CaSeO3 [P41, No. 76] | r2SCAN meta-GGA | volume per atom 14 Å^3/atom
Ba2LuRuO6 [Fm-3m] | HSE06 hybrid DFT | volume per atom 14 Å^3/atom [observed: volume = 14.15 Å³/atom (diffraction)]
AgHf2IrTe4 [Fd-3m, No. 227] | r2SCAN meta-GGA | volume per atom 30 Å^3/atom
CaCd2AsP [P2/m] | HSEsol | volume per atom 23 Å^3/atom
CuBe2AlSe4 [I-4, No. 82] | HSE06 hybrid DFT | volume per atom 19 Å^3/atom
Ti3N3IBr2 [Pmmn] | r2SCAN+rVV10 | volume per atom 19 Å^3/atom
Cs3Mn4P3Cl2 [P4/mmm, No. 123] | r2SCAN meta-GGA | volume per atom 26 Å^3/atom
Cr2ZrO8 [P-3m1, No. 164] | r2SCAN+U | volume per atom 15 Å^3/atom
Co4Fe3S8 [P222, No. 16] | r2SCAN meta-GGA | volume per atom 19 Å^3/atom
CuVF6 [P-1, No. 2] | r2SCAN meta-GGA | volume per atom 12 Å^3/atom
BaSrS4 [C2] | r2SCAN meta-GGA | volume per atom 28 Å^3/atom
Na3MgHP2O8 [P-1, No. 2] | r2SCAN meta-GGA | volume per atom 11 Å^3/atom [observed: volume = 10.91 Å³/atom (293 K, diffraction)]
YZn2 [Imma, No. 74] | r2SCAN meta-GGA | volume per atom 20 Å^3/atom
CuMnTeI [I212121] | HSE06 hybrid DFT | volume per atom 31 Å^3/atom
K2MnPt2 [Ibam, No. 72] | r2SCAN meta-GGA | volume per atom 30 Å^3/atom
CsUTaO6 [Imma, No. 74] | r2SCAN meta-GGA | volume per atom 18 Å^3/atom
Na5Ti2Cl12 [P-3, No. 147] | r2SCAN+rVV10 | volume per atom 24 Å^3/atom
SmAgSb2 [P4/nmm, No. 129] | r2SCAN meta-GGA | volume per atom 25 Å^3/atom
K2NiAs2 [Cmcm, No. 63] | PBE0 | volume per atom 27 Å^3/atom [observed: volume = 26.32 Å³/atom (diffraction)]
BaSr5O6 [Cmmm, No. 65] | HSE06 hybrid DFT | volume per atom 18 Å^3/atom
NbNF2 [P4mm, No. 99] | HSE06 hybrid DFT | volume per atom 17 Å^3/atom
CoV2O6 [I4/mmm] | r2SCAN+U | volume per atom 27 Å^3/atom [observed: CoV2O6 (C2): volume = 11.12 Å³/atom (diffraction)]
RbAcSnO4 [I4mm, No. 107] | r2SCANh | volume per atom 16 Å^3/atom
ordered Rb0.2Li0.8F [Cmcm, No. 63] | r2SCAN0 | volume per atom 10 Å^3/atom